Computed values

Crystal  Space group  System  Method  E_form [eV]  lab value
Pd3Bi2S2  #12  neutral vacancy on the Bi sublattice, Wyckoff position 4i (0.28, 0, 0.78), Bi-rich limit  DFT-r2SCAN  0.41  -
HfNb2C2  Immm  neutral Nb vacancy, Nb-rich  DFT-r2SCAN  4.86  -
Au2Al  #62  neutral vacancy on the Al sublattice, Al-rich conditions  DFT-r2SCAN  1.15  -
ZnSiF6  #163  neutral vacancy on the Zn sublattice, Zn-rich conditions  DFT-r2SCAN  10.33  -
CdAl4Sb4S  #160  neutral vacancy on the Al sublattice, 3a site (0, 0, 0.79), Al-rich conditions  r2SCAN+rVV10  3.11  -
NiCu3  #221  neutral vacancy on the Ni sublattice, Ni-rich conditions  DFT-r2SCAN  1.03  -
La3Mn4Sn4  Immm  neutral La vacancy, site 4j at 0.5 0 0.37, La-rich  DFT-r2SCAN  3.00  -
TiGeTe6  #12  neutral vacancy on the Te sublattice, Wyckoff position 4i (0.35, 0, 0.98), Te-rich limit  r2SCAN+rVV10  0.67  -
ZnWO4  #15  neutral vacancy on the Zn sublattice, Zn-rich conditions  r2SCAN+rVV10  6.81  -
Cu2UO2(PO4)2  C2/m  neutral O vacancy, site 4i at 0.09 0 0.84, O-rich  DFT-r2SCAN  3.11  -
monoclinic BaSi2O5  -  neutral vacancy on the O sublattice, at (0.07, 0.12, 0.18), Wyckoff 8f, μ_O at the O-rich limit  DFT-r2SCAN  5.43  -
Nb  Im-3m  neutral Nb vacancy, Nb-rich  DFT-r2SCAN  2.93  Nb (Im-3m): vacancy formation energy = 2.65 eV (by positron annihilation)